{"formula": "MgGe3O4", "sg": "Amm2", "xc": "HSE06@PBE", "computed E_g [eV]": 2.00}
{"formula": "CuIn", "sg": "Imma, orthorhombic", "xc": "DFT-PBEsol", "computed E_g [eV]": 0.00}
{"formula": "ZnAl2S4", "sg": "I-4", "xc": "HSE06@PBE", "computed E_g [eV]": 4.29, "measured": "ZnAl2S4 (spinel, Fd-3m): band gap = 3.42 eV"}
{"formula": "NbFeSb", "sg": "F-43m", "xc": "GW (G0W0 from LDA)", "computed E_g [eV]": 0.30, "measured": "band gap = 0.51 eV (at an unstated temperature, from high-temperature transport measurements)"}
{"formula": "LiBaGaP2", "sg": "I-4m2, tetragonal", "case": "+2% [001] uniaxial strain, lateral dimensions fixed", "xc": "HSE06@PBE", "computed E_g [eV]": 1.26}
{"formula": "Al2PSb", "sg": "R-3m", "xc": "SCAN", "computed E_g [eV]": 0.00}
{"formula": "In2PAs", "sg": "P3m1", "case": "+2% biaxial strain in the (0001) plane", "xc": "HSEsol", "computed E_g [eV]": 0.46}
{"formula": "Zn4SeTe3", "sg": "I-42m", "xc": "DFT-HSE06", "computed E_g [eV]": 2.10}